Simulation summary

Calculations on the Y-Ni-Al compound YNiAl₂ (Cmcm) (spin-orbit: if heavy) with r²SCAN yield a lowest principal value of ρe-ph at 300 K from r2SCAN with any correction for spin-orbit interaction of 12.34 μΩ-cm, a maximum-to-minimum directional resistivity ratio from r2SCAN with any spin-orbit coupling correction of 2.28, a phonon-limited resistivity at 77 K from the Ziman formula (r2SCAN, including any spin-orbit correction) of 2.52 μΩ-cm, a d ln ρe-ph/dT at T = 300 K (r2SCAN, SOC-corrected where applicable) of 0.378 % per K, a Drude momentum relaxation time of electrons at 300 K in r2SCAN, with any spin-orbit coupling correction included of 16.3 fs and an ωp (r2SCAN + SOC correction, if any) of 3.94 eV.
Calculations on MgTi3N4 (Cmmm) with r²SCAN yield a charge-current spin polarization Pj (majority spin positive) of 0.00 %, an ωp,min over all directions of 4.97 eV, a largest principal value of the plasma frequency tensor of 5.01 eV, a ρ × λ of 11.3 10⁻¹⁶ Ω m², a resistivity–mean free path product along the most favorable axis of 11.1 10⁻¹⁶ Ω m² and a resistivity scaling figure of merit ρ0 × λ (worst axis) of 11.7 10⁻¹⁶ Ω m².
Calculations on Be₂GeSiN₄ (Pmn2₁) (temperature: 300) with HSE06 yield a c-axis κl at T = 300 K obtained by solving the BTE at the HSE06 level of 87.31 W m⁻¹ K⁻¹.
Calculations on PbSnS2 (P21/c) (temperature: 300) with Boltzmann equation in r2SCAN+rVV10 yield a Tr(κL)/3 at 300 K from DFT (r2SCAN) and the Boltzmann transport equation of 1.32 W m⁻¹ K⁻¹, a lowest directional κL at 300 K (r2SCAN, phonon BTE) of 0.89 W m⁻¹ K⁻¹, a r2SCAN Boltzmann-transport lattice thermal conductivity anisotropy (highest/lowest direction) at 300 K of 1.81, a r2SCAN BTE mode-averaged phonon linewidth normalized by frequency at 300 K of 3.18 % and an off-diagonal share of the lattice thermal conductivity at 300 K from r2SCAN Boltzmann transport of 13.73 %. Measurements on PbSnS2 (alloy, Pnma) find a thermal conductivity of 0.4 W/(m K) (95% dense, 295 K, laser flash).
Calculations on orthorhombic CaTiO₃ with r2SCANh yield a magnetic moment of 0.00 Bohr magnetons per atom.
Calculations on ZnSc7N8 (Fm-3m) with r²SCAN yield a density of 4.54 g/cm3, an energy relative to competing phases of 105 meV per atom, a cohesive energy of 6.05 eV per atom and a DOS at the Fermi level of 0.27 per eV per atom.
Calculations on CaGe₃Te₄ (R3m) (temperature: 600, bands: hse06, carriers: holes, doping: 19) with perturbation theory (r2SCAN) yield a high-frequency dielectric constant used as input to AMSET of 18.8.
Calculations on the (110) surface of YMgZn2 (Fm-3m) with r²SCAN yield an E_vac − EF of 3.94 eV.
With r2SCAN+U, we obtain for CuZnVO₄ (copper zinc vanadium oxide) (R3̄) a shear modulus μ of 17 GPa and a Young's modulus (Y) of 49 GPa.
Calculations on the Ca-Zn-Ga compound Ca₄ZnGa₃ (Pmm2) with r²SCAN yield a density of 3.50 g/cm3, an energy relative to competing phases of 18 meV per atom, a cohesive energy of 2.75 eV per atom and a DOS at the Fermi level of 0.50 per eV per atom.
Calculations on Pt₁₆Sn₁₆S₁₅ (platinum tin sulfide) (R3) with r²SCAN yield a compression modulus of 116 GPa.
Calculations on Cs₃KGe (cesium potassium germanide) (I4̄3m) with r²SCAN yield a maximum local magnetic moment of 0.03 μ_B, a magnetization of 0.00 T and an absolute spin polarisation at the Fermi level of 0.00 %.
Calculations on vulcanite CuTe (Pmmn) with rev-vdW-DF2 yield a density of 7.00 g/cm3 and a DOS at the Fermi level of 0.383 per eV per atom. In experiments on it, the density is 7.09 g/cm³ (orthorhombic, 298 K).
Calculations on Cs₃CuSiSe₄ (Cm) with DD-r2SCANH with spin-orbit coupling yield an Eg^dir − Eg (DD-r2SCANH) of 0.00 eV.
With r2SCAN+U, we obtain for Mg₃₀ZnCrO₃₂ (magnesium zinc chromium oxide) (P4/mmm) a ΔHf of -2.95 eV per atom.
Calculations on Na₂SbBr₅(111) surface (C2) with r2SCAN+rVV10 yield a specific surface energy of 0.19 J/m².
With Boltzmann equation in r2SCAN, we obtain for Lu₆TcO₁₂ (lutetium technetium oxide) (R3̄) (temperature: 300) (remark: without scattering by spins) an orientationally averaged κ_lat at 300 K from r2SCAN of 2.25 W m⁻¹ K⁻¹, a lowest directional κL at 300 K (r2SCAN, phonon BTE) of 2.06 W m⁻¹ K⁻¹ and a r2SCAN Boltzmann-transport lattice thermal conductivity anisotropy (highest/lowest direction) at 300 K of 1.28.
With HSE06, we obtain for ilmenite-type ZnSiO₃ a calculated smallest direct band-gap energy Eg,dir of 6.15 eV, a density of 5.24 g/cm3 and an energy relative to competing phases of 142 meV per atom. In the lab, it shows a density of 5.253 g/cm³ (ilmenite, X-ray density, powder X-ray diffraction).
Calculations on NaCaTiTaO6 (P21) with r²SCAN yield a shear modulus μ of 90 GPa and a Young's modulus (Y) of 224 GPa.
Calculations on TiMn₃As₄ (titanium manganese arsenide) (P6₃/mmc) with r²SCAN (remark: the magnetic order is undecided) yield a maximum local magnetic moment of 3.62 μ_B, a magnetization of 0.92 T, an absolute spin polarisation at the Fermi level of 3 % and an E(lowest non-FM order) − E(FM) of 3 meV per magnetic atom.
Calculations on B1 KF with HSE06 yield a HSE06 maximum zone-center phonon frequency without the non-analytical term correction of 176 1/cm, a HSE06 IIR of the most intense line of 293 km/mol per formula unit, a total IR intensity per unit volume (HSE06) of 7.58 km/mol per Å³, a HSE06 intensity of the strongest IR band as a share of the total IR intensity of 100 % and a frequency ω of the mode with the highest IR intensity at the HSE06 level of 176 1/cm. Experiment gives it a highest zone-centre phonon of 185.8 cm⁻¹.
With HSE06, we obtain for SrBi₂Se₄ (strontium bismuth selenide) (R3̄m) a calculated smallest direct band-gap energy Eg,dir of 1.21 eV.
With r²SCAN, we obtain for the (011) surface of SmNiB₄ (samarium nickel boride) (Pbam) (no spin) an E_vac − EF of 3.89 eV.
Calculations on BaCa₂Cd₄Zn₂P₆ (C2/m) with HSE06 yield a calculated band gap Eg of 1.69 eV.